First-principles data

Crystal	Space group	Case	Theory	Remark	Result	experimental value
GaTi3Zn2	Cmmm	-	hybrid DFT (HSE06)	-	density of states within about 0.2 eV of the Fermi level 0.645 states/eV per atom	-
MoRuW2	Fm-3m	-	DFT (r2SCAN)	-	density of states within about 0.2 eV of the Fermi level 1.052 states/eV per atom; mean Fermi velocity 4.075 10⁵ m/s	-
Al2InNP2	I-4m2	-	MS2	-	volume 18 Å³ per atom	-
Hf3ZrO8	I-42m	-	DFT (r2SCAN)	-	mean lattice thermal conductivity at 300 K 3.360 W/(m K); lattice thermal conductivity across the c axis at 300 K 3.517 W/(m K); lattice thermal conductivity along the c axis at 300 K 3.046 W/(m K); mean lattice thermal conductivity at 300 K with a single isotope of each element 3.363 W/(m K)	-
RuWO4	I41md	-	hybrid DFT (HSE06)	doubtful: the cell and its end members may not have kept one structure	energy of mixing from RuO2 and WO2 in the P42/mnm structure -250.9 meV/atom	-
Ag2AsCu4PS8	Pm	-	DFT (r2SCAN)	-	volume 19 Å³ per atom	-
Se4Sn3Te2	P-3m1	uniaxial strain ∥ [11-20]: -0.8%	rVV10	-	density of states within about 0.2 eV of the Fermi level 0.387 states/eV per atom; energy relative to the unstrained cell 0.284 meV/atom; uniaxial stress, positive in tension -0.355 GPa	-
GaNiSrZn	R3m	-	DFT (PBEsol)	-	lowest optical phonon at the zone centre (negative if imaginary) 73.03 cm⁻¹	-
BaYPd2P2	P-3m1	-	hybrid DFT (HSE06)	-	elastic constant C33 135.2 GPa; elastic constant C44 36.99 GPa; Poisson's ratio (Hill average) 0.303; longitudinal speed of sound in a polycrystal 4.788 km/s; transverse speed of sound in a polycrystal 2.543 km/s; elastic Debye temperature 305.0 K	-
Al2AsIn2N3	Pmm2	-	hybrid DFT (HSE06)	-	volume 15 Å³ per atom	-
TiNbPtAl3	Amm2	-	DFT (LDA)	-	density of states within about 0.2 eV of the Fermi level 0.583 states/eV per atom	-
Al6GaInN8	P3m1	-	vdW-DF3-opt2	-	hole mass (harmonic mean over directions) 0.783 m_e	-
AuLa	Cmcm	fixed LaNi cell	vdW-DF	-	density of states within about 0.2 eV of the Fermi level 0.776 states/eV per atom; mean Fermi velocity 4.149 10⁵ m/s	-
BrCl3F4Rb2Sc2	I4mm	-	hybrid DFT (HSE06)	doubtful	hole mass (harmonic mean over directions) 2.098 m_e	-
AgAu3Ca2Mg2Zn2	C2	-	BEEF-vdW	-	density of states within about 0.4 eV of the Fermi level 0.447 states/eV per atom; energy of mixing from CaMgAu2Zn and CaMgAg2Zn in the I-4m2 structure -1.469 meV/atom	-
HfO3Zn	R3c	uniaxial strain ∥ [1-100]: -0.75%	DFT (r2SCAN)	-	volume 12 Å³ per atom	-
CsF7LuY	Amm2	-	DFT (PBEsol)	-	volume 17 Å³ per atom	-
bcc Mo	-	(111) in-plane biaxial strain of +1.6%, no out-of-plane cell relaxation	DFT (PBEsol)	-	resistivity times mean free path, ρλ (in the basal plane) 6.126 10⁻¹⁶ Ω m²; resistivity times mean free path, ρλ (along c) 6.159 10⁻¹⁶ Ω m²; energy relative to the unstrained cell 15.17 meV/atom; mean in-plane stress, positive in tension 9.418 GPa	-
NiPd5	P4/mmm	-	HISS	doubtful	volume 15 Å³ per atom	-
Cl2CsI	R-3m	-	r2SCAN0	-	volume 36 Å³ per atom	volume 35.27 Å³/atom (diffraction)
Hf2InN	P63/mmc	-	hybrid DFT (HSE06)	-	formation energy -1.1 eV per atom	-
Hf5O6Zr	P-6	under +4.5% shear between [1-100] and [0001]	DFT (r2SCAN)	-	lowest optical phonon at the zone centre (negative if imaginary) 128.5 cm⁻¹	-
SnSrTe4Tl2	I-42m	-	HSE12s	-	lowest optical phonon at the zone centre (negative if imaginary) 21.96 cm⁻¹	-
Ag4NiPdY6	C2/m	-	r2SCAN+rVV10	-	formation energy -0.4 eV per atom	-
AsIn4PSb2	Cm	-	MACE-MPA-0 (machine-learned potential)	-	bulk modulus 46 GPa	-
ordered Sn0.25Si0.375Ge0.375	Pm	uniaxial strain ∥ [001]: -1%	DFT (r2SCAN)	-	computed smallest direct gap 0.282 eV	-
LiInGe2O6	R3	-	SevenNet-0 (machine-learned potential)	-	shear modulus (Hill average) 73.87 GPa; Young's modulus (Hill average) 189.0 GPa; elastic constant C11 273.4 GPa; elastic constant C12 118.7 GPa; elastic constant C13 73.03 GPa; elastic constant C33 223.0 GPa	-
CdI2-type SiS2	P-3m1	+3% biaxial strain in the (0001) plane, other dimensions held	rVV10	without LO-TO splitting	highest zone-center phonon frequency 510 cm⁻¹	unstrained SiS2 (bulk chain structure of edge-sharing tetrahedra, Ibam): highest zone-centre phonon 630 cm⁻¹ (Raman)
FeSi	Pm-3m	+2% biaxial strain in the (001) plane	DFT (PBEsol)	-	density of states within about 0.2 eV of the Fermi level 0.385 states/eV per atom; energy relative to the unstrained cell 13.30 meV/atom; mean in-plane stress, positive in tension 10.06 GPa	-
BiIn2S6Sb	Pmn2_1	ε_biax = -0.75% in the (100) plane	TASK	-	computed smallest direct gap 2.512 eV	-
AlB2InP2Sb2	Pmm2	-	hybrid DFT (HSE06)	-	formation energy 0.1 eV per atom	-
BeCd2O3	Imm2	-	SCAN+rVV10	doubtful	hole mass (harmonic mean over directions) 0.498 m_e	-